Compound, Symmetry, Method, Theoretical smallest direct gap [eV], experiment
GeSnO3, Pm-3m, HSE06@PBE, 3.705, -
MgCd2Zn3O6, C222, HSE06@PBE, 2.023, -
MgZn3O4, P3m1, PBEsol0, 3.539, "Mg0.25Zn0.75O (alloy, wurtzite, P63mc): band gap = 3.8 eV (film, 300 K, optical absorption)"
H4AsF, P6_3mc, HSE06@PBE, 5.962, -